Calculated properties

[DFT (PBE)] silver phosphide (AgP₂) (P2₁/c, no. 14): computed smallest direct gap = 0.686 eV
[DFT (PBEsol)] GeSi3 (R3m), (11-20) surface, 7.8 Å film, hydrogen-capped: distance between the film's outermost nuclei other than H = 5.840 Å, shortest distance between two atoms other than H = 2.341 Å
[PET-OMat-S (machine-learned potential)] SiC₃ (R3m, no. 160): volume = 8.2 Å³ per atom
[vdW-DF-cx] Sb2Se3 (Pnma), sheet, 2 layers: electron affinity = 4.36 eV [measured: Sb2Se3 (Pnma): electron affinity 4.15 eV]
[r²SCAN+rVV10] cesium iodide (CsI₃) (Pnma, no. 62), (010) face, film 10.2 angstroms in thickness: computed band gap = 2.04 eV [measured: bulk CsI3 (Pnma): band gap 1.79 eV (single crystal)]
[DFT (PBE)] (101)-oriented ordered Mg₀.₅Zn₀.₅O surface (I4₁/amd, no. 141), film 7.7 angstroms in thickness: ionization potential = 5.45 eV
[DFT-LDA] In3GaTe2Se2 (C2), (100) surface, 4.1 Å film: electron affinity = 3.97 eV
[PBE+D3(BJ)] ordered In₀.₇₅Ga₀.₂₅P₀.₇₅As₀.₂₅ (Cm, no. 8), substitutional Cd impurity at the In site (site 2 of 3), substitution level 1/12: computed widest gap near the Fermi level = 0.379 eV, computed gap between filled and empty levels = 0.000 eV
[DFT (PBE)] NbSSe (R3m), sheet, 2 layers (remark: doubtful): work function = 5.63 eV
[PBE+D3] ordered Ga₀.₅Al₀.₅Te (P3m1, no. 156), 2D slab, 1L (remark: doubtful): ionization potential = 5.12 eV
[DFT (PBEsol)] SnGeSi (Imm2), (100) surface, 4.1 Å film, hydrogen-capped: electron affinity = 3.10 eV
[HSE06 hybrid DFT] chromium tantalum oxide (CrTaO₄) (I4₁md, no. 109): largest spin moment on one atom = 2.462 μB
[RPBE] (110)-oriented ordered Ge₀.₅Si₀.₅O₂ surface (I4₁md, no. 109), film 4.3 angstroms in thickness: surface energy = 0.57 J/m²
[r²SCAN+D3(BJ)] (110)-oriented half-Heusler SnAuLu surface, film 9.3 angstroms in thickness (remark: doubtful: it includes the strain energy of another functional's geometry): surface energy = 1.59 J/m²
[rev-vdW-DF2] ordered CdS₀.₅Te₀.₅ (P3m1, no. 156), substitutional In impurity at the Cd site (next to 3 S and 1 Te), at a (0001) biaxial strain of +3% (ordered structure's axes), site fraction 1/18: substitution energy = 0.44 eV
[DFT-LDA] (001)-oriented rutile HfO₂ surface (P4₂/mnm, no. 136), film 11.2 angstroms in thickness: electron affinity = 2.40 eV [measured: HfO2 (phase not stated): electron affinity 2.7 eV]
[DFT (PBE)] Sr2TiSnO6 (P4/mmm): formation energy = -2.66 eV per atom
[DFT-LDA] (010)-oriented ordered PdSi₀.₅Ge₀.₅ surface (Pmc2₁, no. 26), film 12.3 angstroms in thickness: work function = 4.65 eV
[DFT (PBEsol)] Mg3ZnO4 (R-3m), (11-20) surface, 7.5 Å film: mean distance to the nearest neighbour = 2.034 Å, distance between the film's outermost nuclei = 5.925 Å, shortest distance between two atoms = 1.982 Å
[DFT-LDA] titanium tin fluoride (TiSnF₈) (Cmmm, no. 65), 2D slab, 2-layer slab: cleavage energy = 0.49 J/m²
[DFT-LDA] Sc-Pd-Zn-Al compound ScPdZnAl (F4̄3m, no. 216), (110) face, film 9.0 angstroms in thickness: density of states within about 0.2 eV of the Fermi level = 0.622 states/eV per atom
[DFT-LDA] rhodium cadmium germanide (Rh₂CdGe₃) (Fmm2, no. 42): density of states within about 0.4 eV of the Fermi level = 0.445 states/eV per atom
[DFT-LDA] (101̄0)-oriented CsNiCl3-type CdCsBr₃ surface, film 6.6 angstroms in thickness: ionization potential = 5.93 eV
[HSE06 hybrid DFT] cadmium bromide (CdBr₂), neutral Cd monovacancy in a sheet, 36-atom host supercell: electron affinity = 7.79 eV
[DFT (PBE)] Na5C3N6 (Im-3m), neutral Na vacancy (site 2 of 2), 28-atom cell, from the pure elements: formation energy = 3.26 eV
[HSEsol] chromium niobium selenide (CrNbSe₄), 2D slab: computed band gap = 0.00 eV
[PET-OMat-S+D3(BJ) (machine-learned potential)] ordered CdAl₁.₅Ga₀.₅Se₄ (C2, no. 5): bulk modulus = 38 GPa
[DFT-LDA] SiS2 (P42/nmc), sheet, 3 layers: ionization potential = 5.73 eV
[DFT-LDA] (110)-oriented α-CsCl surface, film 5.8 angstroms in thickness: computed smallest direct gap = 4.282 eV [measured: bulk CsCl (Pm-3m): band gap 8.1 eV]
[HSE06 hybrid DFT] silver gallium sulfide (AgGaS₂), slab model of the (110) surface, roughly 8 angstroms thick, using the ordered phase's crystallographic axes, outermost sulfur atoms replaced by tellurium: computed band gap = 2.62 eV
[DFT (PBE)] Ge-IV, substitutional Sb atom, 12.5% Sb substitution: density of states within about 0.4 eV of the Fermi level = 0.344 states/eV per atom
[DFT (PBE)] lanthanum bismuth antimonide (La₄BiSb) (I4mm, no. 107), (100) face, film 7.0 angstroms in thickness: work function = 2.81 eV